When tetragonal Nb2WMo2 intermetallic [I4/mmm, No. 139] is calculated with hybrid DFT (HSE06), the computed E_g is 0.0 eV.
We ran hybrid DFT (HSE06) on tetragonal potassium cadmium tin sulfide K2CdSnS4 [I-4, No. 82] (at a pressure of 0.5 GPa) and found that its computed E_g is 2.8 eV. As measured, K2CdSnS4 (monoclinic) at ambient pressure has a band gap of 2.2 eV.
When MnFePt [Imm2] is calculated with optB88-vdW (remark: not the ground state), the computed E_g is 0.0 eV.
We ran hybrid DFT (HSE06) on wurtzite GaN [P63mc, No. 186] (uniaxial strain ε = -1.2% along [1-100]) and found that its computed E_g is 3.2 eV. In the lab, unstrained GaN (P63mc) shows a band gap of 3.5 eV (bulk).
When tetragonal FePtNi2 intermetallic [P4/mmm, No. 123] is calculated with hybrid DFT (HSE06), the computed E_g is 0.0 eV.
When tetragonal indium aluminum phosphide InAlP2 [P-4m2, No. 115] (under biaxial strain of +0.5% in the (110) plane) is calculated with hybrid DFT (HSE06), the computed E_g is 2.2 eV. As measured, Al0.5In0.5P (alloy, F-43m) has a smallest direct gap of 2.69 eV (film, 5 K).
When cubic TiNbMo4 intermetallic [F-43m, No. 216] is calculated with DFT (r2SCAN), the computed E_g is 0.0 eV.
When hexagonal Li2Sr2PAs [P-6m2, No. 187] is calculated with DD-r2SCANH, the computed E_g is 2.2 eV.
We ran DFT-PBEsol on cubic TiCu5 intermetallic [F-43m, No. 216] and found that its computed E_g is 0.0 eV.
When orthorhombic In2Al2PSb3 [Pmm2, No. 25] (at the lattice parameters of In2Al2AsSb3) is calculated with DFT-PBEsol, the computed E_g is 0.3 eV.
When MgHg2Zn2Se5 [I-4m2] is calculated with hybrid DFT (HSE06), the computed E_g is 1.3 eV.
We ran hybrid DFT (HSE06) on RbHgBiF6 [P312] and found that its computed E_g is 4.9 eV.
We ran hybrid DFT (HSE06) on rhombohedral B2AsP [R3m, No. 160] ((2,2) superlattice) and found that its computed E_g is 1.7 eV.
When tetragonal CaMgAu2Al intermetallic [I-4m2, No. 119] is calculated with DFT (r2SCAN), the computed E_g is 0.0 eV.
We ran vdW-DF3-opt2 on triclinic K2Ag2Cd2Se3S [P1, No. 1] and found that its computed E_g is 1.5 eV.
We ran DFT-PBEsol on zinc-blende CdSe [F-43m, No. 216] (under biaxial strain of +1.2% in the (110) plane) and found that its computed E_g is 0.4 eV. In experiments on unstrained CdSe (sphalerite, F-43m), the band gap is 1.7 eV (300 K, direct).
When tetragonal HfSiO4 [I41/amd, No. 141] (at a pressure of 15 GPa) is calculated with hybrid DFT (HSE06), the computed E_g is 7.1 eV. When HfSiO4 (amorphous) at ambient pressure is measured, the band gap is 6.0 eV.
We ran WC on hexagonal hafnium platinum silicide HfPtSi [P-62m, No. 189] and found that its computed E_g is 0.0 eV.
We ran DFT-PBEsol on monoclinic scandium indium aluminum nitride Sc2In2AlN5 [C2/m, No. 12] and found that its computed E_g is 1.5 eV.
We ran r2SCAN+SOC on hexagonal La2O3 and found that its computed E_g is 4.2 eV. Experimentally, it has a band gap of 6.0 eV (indirect, approximate).
We ran LAK on tetragonal Fr2MoOI5 [I4mm, No. 107] (uniaxial ε_[110] = -4.5%, ε_⊥ = 0) (remark: not the ground state) and found that its computed E_g is 1.1 eV.
We ran HISS+SOC on beta-Sn [I41/amd] (+3% uniaxial strain along [110], other dimensions held) and found that its computed E_g is 0.0 eV. When unstrained Sn (I41/amd) is measured, the band gap is 0 eV (a metal, no gap).
We ran hybrid DFT (HSE06) on orthorhombic Al2PSb [Pmc21, No. 26] (at a pressure of 4 GPa) and found that its computed E_g is 1.4 eV.
We ran HSE03 on orthorhombic Ru2PtAl3 intermetallic [Cmmm, No. 65] (at a pressure of 3 GPa) and found that its computed E_g is 0.0 eV.